Task: estimate the MACE-MPA-0 (machine-learned potential) result for TaRhCo$_4$ (F$\bar{4}$3m, #216).
Answer: cell volume per atom 12.5 Å³/atom

Task: estimate the HSE result for Mg2Y3Al (P-3m1).
Answer: cell volume per atom 25.9 Å³/atom

Task: estimate the r2SCAN0 result for wurtzite BP (P63mc).
Answer: cell volume per atom 11.5 Å³/atom
When BP (F-43m) is measured, the volume is 11.77 Å³/atom (diffraction).

Q: What does HISS give for Zr4GeSi (I422)?
A: The cell volume per atom is 19.5 Å³/atom.

Task: estimate the HSE03 result for Y$_3$GaSe$_2$ (Immm, #71) (-2% (001) biaxial strain).
Answer: cell volume per atom 23.9 Å³/atom

Q: What does PET-OMat-S (machine-learned potential) give for Ta$_3$W$_6$Ti$_2$Nb (Immm, #71)?
A: The cell volume per atom is 16.8 Å³/atom.

Task: estimate the HSE result for RhRu (Pm$\bar{3}$m, #221) (remark: doubtful).
Answer: cell volume per atom 15.2 Å³/atom

Q: What does GGA-PBEsol give for ZrPdP (P$\bar{6}$2m, #189)?
A: The cell volume per atom is 15.6 Å³/atom.

Task: estimate the BLYP result for Mg2SiGeSe6 (R3).
Answer: cell volume per atom 23.9 Å³/atom

Q: What does GGA-PBEsol give for TaNbC$_2$ (Pmmn, #59)?
A: The cell volume per atom is 11.0 Å³/atom.

Q: What does r²SCAN give for YScO3 (P21/m)?
A: The cell volume per atom is 13.2 Å³/atom.

Q: What does HSE give for Ir$_2$CoNi (C2/m, #12) (uniaxial [100] strain of -0.75%)?
A: The cell volume per atom is 13.1 Å³/atom.